Formula	Symmetry	Case	measured	Functional	Remark	Result
GaCdCuS3	Cm, No. 8	-	-	PBEsol	-	atomic volume 20.2 Å³/atom
W3CP	Cmcm	-	-	r²SCAN	-	density of states N(E) averaged over approximately EF ± 0.2 eV 0.524 states/eV per atom
Ge2Te3	P1, No. 1	-	-	PBEsol	-	ΔHf 0.02 eV atom⁻¹
La2AlLuO6	Pm	+1% uniaxial strain along [001]	-	WC	-	calculated band-gap energy 3.39 eV
LiInC	P63/mmc	-	-	PET-OMAD-S (machine-learned potential)	without LO-TO splitting	highest Γ-point phonon frequency 551 1/cm
PdHf	P4/nmm, No. 129	-	-	SCAN	-	calculated band-gap energy 0.00 eV
ScCsSSe	R3m, No. 160	-	-	SevenNet-l3i5 (machine-learned potential)	-	single-crystal elastic constant C44 21.22 GPa; νH 0.268; longitudinal sound velocity vl (polycrystalline) 4.031 km/s; speed of sound (shear waves, polycrystal) 2.269 km/s; elastic-constant Debye temperature TD 248.0 K
NdLa3Te4Cl4	P-1, No. 2	-	-	PBEsol	-	magnetic moment 0.25 Bohr magnetons per atom
FeSb2O6	P-31m	P-31m order with 33% unlike pairs	-	r²SCAN	-	atomic volume 12.2 Å³/atom
C2H5NO2	P21	at 4 GPa	C2H5NO2 (P21) at ambient pressure: volume = 7.87 Å³/atom (diffraction)	PET-MAD-S 1.6+D3(BJ) (machine-learned potential)	-	atomic volume 6.6 Å³/atom
ZnNiPt2	I4/mmm, No. 139	ferromagnetic	-	HISS	-	magnetic moment 0.41 Bohr magnetons per atom
Ga4CdO7	C2/c, No. 15	-	-	AM05	doubtful: it includes the strain energy of another functional's geometry	ΔHf -1.78 eV atom⁻¹
RhTa3	Cmcm, No. 63	-	-	PBEsol	-	density of states N(E) averaged over approximately EF ± 0.2 eV 0.798 states/eV per atom
Nb5Se4	I4/m, No. 87	under +0.75% shear between [001] and [100]	-	HSE06	-	density of states N(E) averaged over approximately EF ± 0.2 eV 0.402 states/eV per atom
AuSr2AsO6	C2/m, No. 12	-	-	mBJ	doubtful	hole effective mass (harmonic mean over directions) 3.173 m_0
WReS3Se	P3m1, No. 156	-	-	r²SCAN+D3(BJ)	-	ΔHf -0.61 eV atom⁻¹
VWMo2Se5Te3	Pm, No. 6	-	-	r²SCAN+rVV10	doubtful: the average over energy may be far from the value at the Fermi level itself, and can even change the other way	density of states N(E) averaged over approximately EF ± 0.4 eV 0.399 states/eV per atom
Ga5NiU	P4/mmm, No. 123	-	-	PBEsol	not the ground state; without LO-TO splitting	highest Γ-point phonon frequency 247 1/cm
beta-HgS	F-43m	-3.6% uniaxial strain along [111]	unstrained HgS (F-43m): volume = 25.05 Å³/atom (diffraction)	HSE06	-	atomic volume 25.6 Å³/atom
CoPt4Fe5	P4/mmm, No. 123	-	-	PBEsol+SOC	-	density of states N(E) averaged over approximately EF ± 0.2 eV 0.786 states/eV per atom; largest atomic spin magnetic moment 2.967 μ_B; largest single-atom μ_orb (magnitude) 0.077 μ_B
Fe3MoB4	Cm, No. 8	-	-	PBEsol	-	density of states N(E) averaged over approximately EF ± 0.4 eV 0.767 states/eV per atom; spin polarisation of the electronic states near the Fermi level -26.50 %; largest atomic spin magnetic moment 1.492 μ_B; energy relative to the ordered Pm structure 34.09 meV per atom
TiAl2MnO6	R3, No. 146	-0.5% isotropic strain within the (0001) plane	-	r²SCAN+rVV10	not the ground state	magnetic moment 0.50 Bohr magnetons per atom
CuIrBa2O6	I4/m, No. 87	-	-	PBEsol	-	atomic volume 13.1 Å³/atom
Pb3O2Br2	C2/m, No. 12	-	Pb3O2Br2 (Pnma): volume = 25.20 Å³/atom (diffraction)	PBEsol	-	atomic volume 25.1 Å³/atom
Ga4In2Te3S3	Cm, No. 8	-	-	r²SCAN+D3(BJ)	-	hole effective mass (harmonic mean over directions) 0.673 m_0
Sn4Au3Co	P-3m1, No. 164	-	-	LDA	-	density of states N(E) averaged over approximately EF ± 0.2 eV 0.423 states/eV per atom
TiMnO3	R3c	at 2.5 GPa	TiMnO3 (R-3) at ambient pressure: volume = 10.89 Å³/atom (diffraction)	PBEsol	-	atomic volume 10.3 Å³/atom
HgCu3Au4	I4/mmm, No. 139	-	-	HSE06	without LO-TO splitting	highest Γ-point phonon frequency 184 1/cm
GaNiPtPd	P4/nmm, No. 129	-	-	MACE-MPA-0 (machine-learned potential)	-	ΔHf -0.42 eV atom⁻¹
SnFe2La	P6_3/mmc, No. 194	same cell size and shape as LaFe2Ge	-	MGGAC	-	magnetic moment 0.96 Bohr magnetons per atom
titanium dioxide (TiO2)	P6_222, No. 180	starting from the P6222 structure	TiO2 (P42/mnm): volume = 10.41 Å³/atom (diffraction)	PBEsol	-	atomic volume 19.7 Å³/atom
Sn3Cd4Se2Te5	R3m, No. 160	-	-	PBEsol	-	atomic volume 27.3 Å³/atom